Crystal  Symmetry  System  Theory  Remark  Result  measured
Ni4Rh5Zn  P4/mmm  -  PBEsol+DMFT  -  largest lasting moment of a d shell in the paramagnet 0.285 μB; largest instantaneous moment of a d shell 1.266 μB; mass enhancement of the quasiparticles 1.519  -
Co3Pt2Pd5  P4/mmm  -  r2SCAN  -  net moment 0.84 μB per atom  -
Pb3TaTi2O9  P-3m1  -  PBEsol+DMFT  -  largest lasting moment of a d shell in the paramagnet 0.189 μB; largest instantaneous moment of a d shell 1.248 μB; mass enhancement of the quasiparticles 1.313  -
CO2  P6222  -  rev-vdW-DF2  -  volume 8.2 Å³ per atom  CO2 (Pa-3): volume = 14.82 Å³/atom (150 K, diffraction)
Hf5TaVC3  P3m1  -  r2SCAN  -  lattice constant a 3.210 Å; lattice constant c 18.00 Å; density 11.99 g/cm³; mean distance to the nearest neighbour 2.336 Å; shortest distance from C to its first shell of neighbours 2.163 Å; longest distance from C to its first shell of neighbours 2.325 Å  -
PbSi6CGe6  Cm  -  PET-OMAD-S (machine-learned potential)  -  shear modulus (Hill average) 41.56 GPa; Young's modulus (Hill average) 105.6 GPa; Poisson's ratio (Hill average) 0.270; longitudinal speed of sound in a polycrystal 5.222 km/s; transverse speed of sound in a polycrystal 2.930 km/s; elastic Debye temperature 356.6 K  -
Pb2CoWO6  C2/m  -  r2SCAN  -  net moment 0.30 μB per atom  -
Sc3Sb2Te  P-3m1  -  OFR2  -  volume 24.9 Å³ per atom  -
ZrAuIn  P-42m  -  PBEsol  -  volume 22.7 Å³ per atom  -
NCl  P-1  -  rev-vdW-DF2  doubtful  volume 23.6 Å³ per atom  -
NbCu  P4/mmm  -  PBEsol  -  density of states within about 0.2 eV of the Fermi level 0.870 states/eV per atom; mean Fermi velocity 5.082 10⁵ m/s  -
CaSiN2  P4/nmm  -  HSE06  -  calculated smallest direct gap 1.920 eV; median energy of the optical transitions 9.766 eV  CaSiN2 (orthorhombic, Pbca): optical gap = 4.16 eV (powder, diffuse reflection spectrum)
La2C2P4ClF  Pm  -  HSE06  -  calculated band gap 0.45 eV  -
A15 V3Pt  Pm-3n  under an applied pressure of 1.5 GPa  r2SCAN  -  density of states within about 0.2 eV of the Fermi level 1.366 states/eV per atom  -
Cu3Se2  R32  under an applied pressure of 8 GPa  r2SCAN  -  density of states within about 0.2 eV of the Fermi level 0.784 states/eV per atom  -
Hf4CrN5  R-3m  -  r2SCAN  -  volume 11.0 Å³ per atom  -